| Compound | Space group | Theory | ΔH_f [eV per atom] | measured |
|---|---|---|---|---|
| Ca2NH | R-3m, No. 166 | LDA | -1.07 | - |
| B4P3N | Cm, No. 8 | PBEsol | -0.31 | - |
| V2AlC MAX phase | P63/mmc | SevenNet-0 (machine-learned potential) | -0.55 | formation enthalpy = -188 kJ/mol, or -0.488 eV per atom (give or take 0.037, at 298 K, from a reaction's equilibrium temperature) |
| CsK3Cl4 | Pm-3m, No. 221 | PBE | -1.97 | - |